1. CaZn [Pnma, No. 62]: DFT-r2SCAN volume per atom 26.3 Å3/atom
2. PbIBr (lead bromide iodide) [P3m1, No. 156]: r2SCAN+rVV10 shifted to the HSE06 gap photon energy hν at the 1 per micron onset of direct absorption 3.44 eV, theoretical absorption edge offset above E$_g$ 0.27 eV, photon energy hν at the 10 per micron onset of direct absorption 3.80 eV, optical absorption coefficient for vertical transitions at a wavelength of 589 nm 0.00 per μm, ideal PCE at 0.5 μm absorber thickness (direct transitions only) 1.8 %
3. La$_2$MoO$_6$ [I4$_1$/acd, No. 142]: DFT-HSE06 theoretical smallest direct band-gap energy E$_g$,dir 4.14 eV, theoretical electronic band gap E$_g$ with SOC included 4.00 eV [measured: optical gap = 3.65 eV (at an unstated temperature, by reflection spectroscopy, on a powder)]
4. Tl$_2$BiCuCl$_6$ [I4mm, No. 107]: r2SCAN+rVV10 m$_e$* (∥ ab) 0.39 m₀, effective mass of electrons along the crystallographic c axis 0.40 m₀